First-principles data

ScLa₂AlO₆ in #146 | PBEsol | direction-averaged hole mass mh (harmonic mean) 1.892 mₑ
InSbSe₃ in #8, P = 0.5 GPa | PBE+D3 (remark: doubtful: it relaxed to a cell whose proportions differ from the given one's by over 8%) | calculated Eg 0.9 eV [experiment: InSbSe3 (Pnma) at ambient pressure: band gap 0.92 eV (optical measurement)]
Au2BiScO4 in P-3m1, +1.5% biaxial strain in the (0001) plane, other dimensions held | AM05 | ΔE vs. the undeformed cell 4.613 meV atom⁻¹ | half-trace of the in-plane stress tensor (compression negative) 2.915 GPa
MoVTe₂Se₂ in #156 | rev-vdW-DF2 | magnetic moment per atom 0.1 μB/atom
ScGaP₂O₈ in #81 | PBEsol | calculated Eg 5.0 eV
CoNiCu2 in Cmmm | EAM (force field) | bulk modulus 146 GPa
SrCrAlO₄ in #5 | PBE+U | calculated lowest unoccupied minus highest occupied band energy on the Brillouin-zone sampling grid (can exceed the band gap, 0 if smaller than 0.1 eV) 0.89 eV
Mg3Zn2Se5 in I4/mmm | r2SCANh | calculated minimum vertical band gap 1.519 eV
HfZr₂TiO₈ in #6 | LDA | electron effective mass m* 1.03 mₑ
1T-TiSe₂ in #164, (0001) biaxial strain, ε∥ = +1.6%, ε⊥ = 0 | rev-vdW-DF2 | wavenumber of the lowest-lying optical phonon at the Brillouin zone centre (negative if imaginary) 136.6 cm^-1
MgZnGe₂O₄ in #6, Pm configuration, 58% heteroatomic pairs | HSE06@PBE | calculated Eg 1.9 eV
ScTaAg₂Ga₂ in #26 | MACE-MPA-0 (machine-learned potential) | wavenumber of the lowest-lying optical phonon at the Brillouin zone centre (negative if imaginary) 63.48 cm^-1
LuTaO₄ in #65 | PBEsol | bulk modulus 195 GPa
Ni₄InBi in #187 | PBEsol | heat of formation 0.0 eV per atom
hcp Ir in P63/mmc | GFN1-xTB (tight binding) | bulk modulus 210 GPa [experiment: Ir (cubic, Fm-3m): bulk modulus 370.37 GPa (298 K)]
NaBaHfBiO₆ in #216 | r2SCAN (remark: doubtful: it includes the strain energy of another functional's geometry) | heat of formation -2.5 eV per atom
Au2ZnSnTe4 in I-42m, +2.25% shear strain between [110] and [001] | PBEsol | D(EF) 0.206 states/eV per atom | ΔE vs. the undeformed cell 1.061 meV atom⁻¹ | shear component of the stress tensor 0.499 GPa
MgCd₂SSe₂ in #44, -2.4% isotropic strain within the (001) plane | HSE03 | calculated Eg 1.9 eV
PbGe₉ in #44 | RPBE | heat of formation 0.1 eV per atom
Ga₅AlP₆ in #156, +0.5% isotropic strain within the (0001) plane | PBE | ΔE vs. the undeformed cell 0.609 meV atom⁻¹ | half-trace of the in-plane stress tensor (compression negative) 0.921 GPa
Ga₃PAsSb in #156 | PBE | V/N 25 Å^3/atom
Na₃Li₃CdBr₈ in #12, +1.5% isotropic strain within the (100) plane | PET-MAD-S 1.6 (machine-learned potential) | V/N 26 Å^3/atom
InGaTiAs₃ in #156 | PBE | heat of formation -0.2 eV per atom
zinc-blende InSb | MACE-MPA-0+D3(BJ) (machine-learned potential) (remark: without LO-TO splitting) | top zone-centre optical mode 180 cm^-1 [experiment: highest zone-centre phonon 179.6 cm⁻¹ (zincblende, 300 K, polarized micro-Raman)]
NbTi3Si4 in Pmmm | PBEsol | V/N 14 Å^3/atom
BiSbTe₃, sheet | WC (remark: doubtful) | valence band maximum below the vacuum level 4.2 eV
SbTaC₂ in #186 | r2SCAN | V/N 20 Å^3/atom
θ-Al2O3 in C2/m, +3% uniaxial strain along [010] | PET-OMAD-S+D3(BJ) (machine-learned potential) | V/N 9 Å^3/atom [experiment: unstrained Al2O3 (C2/m): volume 9.37 Å³/atom (diffraction)]
MgCd3O4 in P3m1 | MACE-MPA-0 (machine-learned potential) | wavenumber of the lowest-lying optical phonon at the Brillouin zone centre (negative if imaginary) 39.44 cm^-1
IrCu₃ in #166 | PBE | density of states within about 0.2 eV of the Fermi energy 0.599 states/eV per atom | mean Fermi velocity ⟨vF⟩ 4.594 10⁵ m/s
Cd₂HgZnTe₄ in #156 | SevenNet-0 (machine-learned potential) | Voigt–Reuss–Hill shear modulus 10.31 GPa | Hill Young's modulus EH 28.19 GPa | C11 48.70 GPa | C12 30.33 GPa | C13 25.48 GPa | C33 58.37 GPa
ScGaAs₂ in #166 | optB88-vdW | density of states within about 0.2 eV of the Fermi energy 0.466 states/eV per atom | mean Fermi velocity ⟨vF⟩ 4.734 10⁵ m/s